Simulation summary

[PBEsol+D3] aluminium(II) oxide (I4/mmm, No. 139): atomic volume = 12.8 Å³/atom
[HSE12s] Hf3MoN4 (I4/mmm): atomic volume = 11.2 Å³/atom
[PET-MAD-S 1.6 (machine-learned potential)] AsOsSe (P21/c, No. 14): atomic volume = 17.9 Å³/atom
[DFT (PBEsol)] diindium trisulfide (Fddd, No. 70): atomic volume = 22.7 Å³/atom; vs observed: In2S3 (R-3c): volume = 21.83 Å³/atom (diffraction)
[GAM] nickel cyanamide (R-3m, No. 166), (0001) biaxial strain, ε = -3%: atomic volume = 10.0 Å³/atom; vs observed: unstrained NiCN2 (P63/mmc): volume = 9.98 Å³/atom (293 K, diffraction)
[r2SCAN meta-GGA] ordered Mg0.125Zn0.875O (P3m1, No. 156), (0001) biaxial strain, ε = -1.5%: atomic volume = 11.6 Å³/atom
[HSE06 hybrid DFT] AcAs4K2LaLi4 (C2/m, No. 12): atomic volume = 25.3 Å³/atom
[EAM (force field)] ZrFe5 (F-43m): atomic volume = 12.7 Å³/atom
[PET-MAD-S 1.6 (machine-learned potential)] ordered LaYP0.5Sb0.5Bi (P2/m, No. 10): atomic volume = 31.5 Å³/atom
[Tersoff (force field)] ordered Ge0.7Si0.3 (R3m, No. 160), (11-20) biaxial strain, ε = +2.4%: atomic volume = 22.6 Å³/atom
[r2SCAN meta-GGA] In5GaAs3PSb2 (P1): atomic volume = 29.0 Å³/atom
[DFT (PBEsol)] ordered Sc0.5Al0.5N (Cmmm, No. 65): atomic volume = 12.8 Å³/atom